Calculated properties

In the lab, SnS2 (P-3m1) shows a smallest direct gap of 2.88 eV (CdI2 type (C6), direct transition, optical absorption). At the r2SCAN level, 2H-SnS2 in P-3m1 shows a calculated minimum direct energy gap of 2.138 eV.

Experimentally, bulk ZnS (2H, P63mc) has a band gap of 3.91 eV (2 K, gap at Gamma). At the PBE0@PBE level, 2H-ZnS(10-10) (13.1 Å film) shows a calculated minimum direct energy gap of 4.233 eV.

Experiment gives CdTe (P63mc) a band gap of 1.47 eV (film, UV-Vis absorption). According to PBE0@PBE, wurtzite CdTe(10-10) (12.1 Å film) has a calculated minimum direct energy gap of 2.521 eV.

According to HSE06@PBE, BaSeS(010) in Cc (7.4 Å film) has a calculated minimum direct energy gap of 2.051 eV.

According to HSE03, ZrRuN$_2$ in R-3m has a calculated minimum direct energy gap of 1.652 eV.

At the GLLB-SC level, a nanosheet of Sn$_3$Se$_4$S$_2$ in P-1 (1 layer) shows a calculated minimum direct energy gap of 2.241 eV.

In the lab, bulk Al2O3 (R-3c) shows a band gap of 9.0 eV. According to PBEsol, Al$_2$O$_3$(11-20) in R-3 (7.2 Å film) has a calculated minimum direct energy gap of 3.567 eV.

In the lab, bulk Ga2O3 (β, C2/m) shows a smallest direct gap of 4.9 eV (ARPES). At the PBE0@PBE level, beta-Ga$_2$O$_3$(100) (6.1 Å film) shows a calculated minimum direct energy gap of 4.457 eV.

Experiment gives bulk In0.5Ga0.5As (alloy, F-43m) a band gap of 0.81 eV. At the PBEsol level, ordered In$_{0.5}$Ga$_{0.5}$As(010) in Cm (6.2 Å film) shows a calculated minimum direct energy gap of 0.652 eV.

When bulk GeO2 (hexagonal, quartz type, P3121) is measured, the band gap is 6.6 eV. At the PBE level, α-quartz GeO$_2$(0001) in P3$_2$21 (5.8 Å film) shows a calculated minimum direct energy gap of 2.036 eV.

At the PBE0@PBE level, BiS2 in C2/m shows a calculated minimum direct energy gap of 2.424 eV.

According to LAK, a nanosheet of PbHgSeTe in P6$_3$mc (2 layers) has a calculated minimum direct energy gap of 0.529 eV.

According to PBEsol, the (001) surface of diamond-cubic Ge in Fd-3m (17.1 Å film, hydrogen-capped) has a calculated minimum direct energy gap of 0.639 eV.

According to HSE06@PBE, LaAgO$_2$(11-20) in R-3m (5.7 Å film) has a calculated minimum direct energy gap of 3.611 eV.

According to PBEsol+D3(BJ), a (11-20)-oriented slab of LaCuO$_2$ (about 8 Å thick, with In for the outermost La) has a calculated minimum direct energy gap of 1.276 eV.

Experimentally, NaTaO3 (orthorhombic, Pnma) has a band gap of 4.1 eV (direct). According to PBE0@PBE, NaTaO$_3$ in R3c has a calculated minimum direct energy gap of 5.316 eV.